[PET-OMat-S (machine-learned potential)] Nb3Mo5 (Amm2) (remark: without LO-TO splitting): maximum zone-center phonon frequency (no LO-TO splitting) = 255 cm⁻¹
[HSE06] hexagonal intermetallic PdNi5 (P-6m2, No. 187) (remark: doubtful): enthalpy of formation = 0.0 eV per atom
[PBEsol] Cu3Sc3SiSe8 (P-4): bulk modulus = 51 GPa
[PBEsol] monoclinic lithium bismuth oxide (LiBiO2) (C2/c, No. 15) (remark: doubtful): angle β between the conventional lattice vectors a and c = 130.0 °
[MACE-MPA-0 (machine-learned potential)] rhombohedral intermetallic YTi2 (R-3m, No. 166): Hill-averaged shear modulus GH = 24.73 GPa, isotropic Young's modulus in the Voigt–Reuss–Hill (VRH) scheme = 65.96 GPa, C11 = 99.86 GPa, C12 = 57.87 GPa, C13 = 38.01 GPa, C33 = 127.8 GPa
[r2SCAN] cubic sodium lithium titanium sulfide (NaLi3TiS4) (P-43m, No. 215): unit-cell edge length a = 5.898 Å, density ρ = 1.780 g cm⁻³, average nearest-neighbor distance = 2.391 Å
[HSE06] Zr2AlC (R3m): average volume per atom = 17 A^3/atom
[HSE06] monoclinic Ca4Sn2Se7S (Pm, No. 6): density ρ = 4.514 g cm⁻³, average nearest-neighbor distance = 2.726 Å, unit-cell edge length a = 7.422 Å, cell parameter along the b axis = 4.108 Å, lattice parameter c = 11.86 Å, angle β between the conventional lattice vectors a and c = 90.17 °
[PBEsol] rhombohedral copper silicide (Cu3Si2) (R-3m, No. 166), shear strain of +1.12% between the [0001] and [1-100] directions: near-Fermi-level density of states (DOS, window half-width ≈ 0.2 eV) = 0.268 states/eV per atom, strain energy = 0.313 meV per atom, shear stress = 0.734 GPa
[MACE-MPA-0 (machine-learned potential)] tetragonal titanium nickel silicide (TiNi2Si2) (I4/mmm, No. 139): Hill-averaged shear modulus GH = 80.40 GPa, isotropic Young's modulus in the Voigt–Reuss–Hill (VRH) scheme = 207.7 GPa, C11 = 230.8 GPa, C12 = 122.7 GPa, C13 = 126.4 GPa, C33 = 293.1 GPa
[rVV10] HfS3 (P21/m), +3% uniaxial strain along [100]: lowest q = 0 optical phonon frequency ν_opt (minus sign if imaginary) = 61.77 cm⁻¹
[PBEsol] tetragonal copper palladium nickel germanide (CuPdNi2Ge2) (P4mm, No. 99) (remark: without LO-TO splitting): maximum zone-center phonon frequency (no LO-TO splitting) = 279 cm⁻¹
[PBEsol] orthorhombic intermetallic TaIrCu (Imm2, No. 44): average volume per atom = 14 A^3/atom
[r2SCAN] orthorhombic lanthanum zirconium scandium germanide (La2ZrScGe2) (Immm, No. 71): lowest q = 0 optical phonon frequency ν_opt (minus sign if imaginary) = 72.00 cm⁻¹
[r2SCAN] tetragonal intermetallic TiPtPd2 (P4/mmm, No. 123): resistivity–mean free path product in the basal plane = 33.54 10⁻¹⁶ Ω m², ρ × λ parallel to the c axis = 42.65 10⁻¹⁶ Ω m²
[HSE06] hexagonal Ti3C2P (P63/mmc, No. 194): calculated electronic band gap = 0.0 eV
[GAM] cubic barium tantalum oxide (BaTaO3) (Pm-3m, No. 221): near-Fermi-level density of states (DOS, window half-width ≈ 0.4 eV) = 0.265 states/eV per atom
[HSE06] tetragonal Yb4Sb2O (I4/mmm, No. 139): average volume per atom = 26 A^3/atom
[vdW-DF3-opt1] orthorhombic mercury magnesium selenide (HgMgSe2) (Pmc21, No. 26), +3.6% (001) biaxial strain: strain energy = 16.28 meV per atom, average in-plane normal stress (+ tensile, − compressive) = 2.568 GPa
[PBEsol] cubic diamond (carbon): calculated electronic band gap = 4.0 eV [measured: band gap = 5.4 eV (diamond, 0 K)]
[MACE-MPA-0 (machine-learned potential)] Pb3SnS4 (Amm2): enthalpy of formation = -0.5 eV per atom
[r²SCAN+SOC] tetragonal calcium antimonide (Ca2Sb) (P4/nmm, No. 129): enthalpy of formation = -0.9 eV per atom
[PBEsol] hexagonal ditungsten nitride (W2N) (P63/mmc, No. 194): near-Fermi-level density of states (DOS, window half-width ≈ 0.2 eV) = 0.629 states/eV per atom
[HSE06] trigonal yttrium gold arsenide (YAu2As2) (P-3m1, No. 164) (remark: without LO-TO splitting): maximum zone-center phonon frequency (no LO-TO splitting) = 185 cm⁻¹
[PBEsol] rhombohedral rubidium scandium indium bromide (Rb2ScInBr6) (R-3, No. 148): average volume per atom = 35 A^3/atom
[PET-OMat-S (machine-learned potential)] Be2SnGeAs4 (I-4), +1% biaxial strain in the (001) plane (remark: without LO-TO splitting): maximum zone-center phonon frequency (no LO-TO splitting) = 526 cm⁻¹
[PBEsol] rhombohedral intermetallic Mg2ZnCu3 (R-3m, No. 166): bulk modulus = 99 GPa
[r2SCAN] tetragonal intermetallic HfPd6Zn (P4/mmm, No. 123): lowest q = 0 optical phonon frequency ν_opt (minus sign if imaginary) = 98.14 cm⁻¹
[MACE-MPA-0 (machine-learned potential)] KNaNb2O6 (Pm) (remark: doubtful): enthalpy of formation = -2.6 eV per atom
[r2SCAN] Mg2Si (Fm-3m), +1% biaxial strain in the (111) plane (remark: without LO-TO splitting): maximum zone-center phonon frequency (no LO-TO splitting) = 288 cm⁻¹ [measured: unstrained Mg2Si (Fm-3m): highest zone-centre phonon = 266.9 cm⁻¹ (300 K, infrared-active TO mode)]
[OFR2] tetragonal intermetallic Ti4WRu (P4/mmm, No. 123) (remark: doubtful: it includes the strain energy of another functional's geometry): enthalpy of formation = -0.2 eV per atom
[PBEsol] tetragonal magnesium zinc nitride (Mg2ZnN2) (I4/mmm, No. 139), pressure: 16 GPa: lowest q = 0 optical phonon frequency ν_opt (minus sign if imaginary) = 157.0 cm⁻¹